First-principles data

monoclinic Sr<sub>2</sub>Al<sub>2</sub>SiO<sub>7</sub> [P2<sub>1</sub>] by HSE -> calculated least direct gap 6.18 eV, calculated band gap with spin-orbit coupling 5.98 eV; vs measured: Sr2Al2SiO7 (tetragonal, P-421m): optical gap = 5.72 eV (powder, host absorption edge, undoped, diffuse reflectance)
triclinic Cu<sub>2</sub>RuO<sub>6</sub> [P-1] by r²SCAN -> formation energy -0.66 eV/atom
cubic MoMn [Pm-3m] by r²SCAN -> volume 14.2 Å³/atom
LaGaAl [I41md] by r²SCAN -> net magnetic moment 0.00 μB/atom
SrMgFe2 [I4/mmm] by r²SCAN -> density 3.73 g/cm³, energy above competing phases 182 meV/atom, cohesive energy 3.07 eV/atom, states at Fermi level 0.49 per eV per atom
InMoO3 [R3c] by HSEsol -> largest atomic moment 1.64 μB, magnetisation 0.00 T, lead of parallel spins over the best other order -33 meV per magnetic atom
hexagonal CuFeRh<sub>2</sub>O<sub>5</sub> [P-6m2] by r²SCAN+U+rVV10 (remark: the magnetic order is undecided) -> largest atomic moment 3.66 μB, magnetisation 0.00 T
orthorhombic ruthenium diboride by anisotropic Eliashberg theory in r²SCAN -> superconducting temperature by anisotropic Eliashberg theory in r2SCAN 1.3 K; vs measured: superconducting temperature = 1.5 K (by magnetic susceptibility, on a polycrystal)
tetragonal Co<sub>3</sub>SnSi [P4/nmm] by r²SCAN -> volume 14.3 Å³/atom
tetragonal YMnTe<sub>3</sub> [P4/nmm] by r²SCAN+rVV10 -> density 6.06 g/cm³, energy above competing phases 36 meV/atom, cohesive energy 4.11 eV/atom, states at Fermi level 0.11 per eV per atom
rhombohedral niobium dioxyfluoride (NbO<sub>2</sub>F) [R3m] by a fit to the RPA's screening (on r²SCAN's bands) -> inverse range of the screening 1.19 Å⁻¹
LiTlS2 [P-3m1] by HSE06 with spin-orbit coupling -> excess of the least direct gap over the band gap by HSE06 with spin-orbit coupling 0.46 eV, narrowing of HSE06's band gap by spin-orbit coupling 0.00 eV
tetragonal TiNb<sub>2</sub>Co<sub>4</sub>Zn [P4/mmm] by GGA-PBEsol -> largest atomic moment 0.91 μB, magnetisation 0.41 T, size of the spin polarisation at Fermi level 49 %, lead of parallel spins over the best other order 10 meV per magnetic atom
tetragonal FeAl<sub>2</sub>Ge [P4<sub>2</sub>/mnm] by r²SCAN -> shear modulus 64 GPa, Young's modulus 163 GPa
triclinic Ni<sub>2</sub>SiO<sub>5</sub> [P-1] by HSE -> calculated least direct gap 2.33 eV, density 4.87 g/cm³
monoclinic La<sub>2</sub>TbTiO<sub>6</sub> [P2<sub>1</sub>/m] by r²SCAN+U -> density 6.81 g/cm³, energy above competing phases 53 meV/atom
rhombohedral LaV<sub>2</sub>Cu<sub>2</sub> [R-3m] by r²SCAN -> formation energy -0.08 eV/atom
tetragonal hafnium dinitride (HfN<sub>2</sub>) [I4/mcm], (213) facet by r²SCAN -> work function 2.57 eV
B14Se5 [Cmcm] by r²SCAN+rVV10 -> volume 12.9 Å³/atom
trigonal IrAg [P-3m1] by r²SCAN -> formation energy 0.04 eV/atom
Mn2BiSb [P4mm] by r²SCAN with spin-orbit coupling in second variation -> orbital moment of the most magnetic atom in r2SCAN 0.042 μB
Si2Te3 [C2/c] by r²SCAN -> net magnetic moment 0.00 μB/atom
Ti4MoNi3 [Pmma] by r²SCAN -> formation energy -0.30 eV/atom
trigonal FeGa<sub>3</sub>N<sub>4</sub> [P3m1] by HSE -> calculated band gap 2.81 eV
KTlBiF6 [P3] by GW (G0W0 from HSE06) -> calculated band gap 5.43 eV
monoclinic KNbMoO<sub>6</sub> [Cc] by r²SCAN+rVV10 -> density 3.80 g/cm³, energy above competing phases 19 meV/atom, cohesive energy 5.91 eV/atom
orthorhombic Ca<sub>2</sub>Cu<sub>5</sub>Co<sub>4</sub>AuGe<sub>4</sub>O<sub>24</sub> [Fddd] by HSE -> calculated band gap 1.48 eV
trigonal NiAl<sub>3</sub>Ge<sub>3</sub> [P-3m1] by GGA-PBEsol -> density 4.58 g/cm³, states at Fermi level 0.15 per eV per atom
tetragonal MnGeSb<sub>2</sub> [I-42d] by HSE -> calculated least direct gap 1.51 eV, calculated band gap with spin-orbit coupling 0.92 eV
RbMnGa3 [Pm-3m] by r²SCAN -> volume 22.1 Å³/atom
cubic W<sub>26</sub>Ge [Im-3m] by r²SCAN -> formation energy 0.04 eV/atom
monoclinic SnGe [C2/m], (111) facet by r²SCAN -> surface energy 0.84 J/m2